Hf₃S₄Se₂, P replacing S (P_{S}) (site 1 of 2) in a sheet, 1 in 12 | PBE | electron work function: 6.13 eV
nickel monoaluminide in #166, (101̄0)-oriented surface, 6.2 Å film | PBEsol | electron work function: 4.38 eV [measured: NiAl (Pm-3m): work function 4.8 eV (single crystal, (110) face)]
PdNiSi₂ (palladium nickel silicide) in #11, (001)-oriented surface, 11.8 Å film | r²SCAN | electron work function: 4.62 eV
T′-La2CuO4 in I4/mmm, (100) surface, 9.9 Å film | PBEsol | electron work function: 4.33 eV
Hf₂CO in #166, (101̄0)-oriented surface, 5.6 Å film | PBE | electron work function: 3.63 eV
CuSnO2 in P4mm, sheet, 3 layers | PBE+D3(BJ) | electron work function: 5.12 eV
potassium bismuth sulfide in #123, (110)-oriented surface, 14.8 Å film | PBEsol (remark: doubtful) | electron work function: 4.32 eV
NiAl₅ intermetallic in #10, (001)-oriented surface, 6.6 Å film | PBEsol | electron work function: 4.15 eV
rutile vanadium dioxide in #136, (100)-oriented surface, 13.7 Å film | PBEsol | electron work function: 5.83 eV [measured: VO2 (P21/c): work function 4.81 eV]
tungsten digermanide in #139, (001)-oriented surface, 8.2 Å film | WC | electron work function: 4.56 eV
indium antimonide in #129, 2D form, 3 layers | PBE | electron work function: 4.66 eV [measured: InSb (zinc blende, F-43m): work function 4.77 eV]
aluminum in #225, (110)-oriented surface, 8.5 Å film | PBEsol | electron work function: 3.90 eV [measured: work function 4.28 eV (fcc, (110) face)]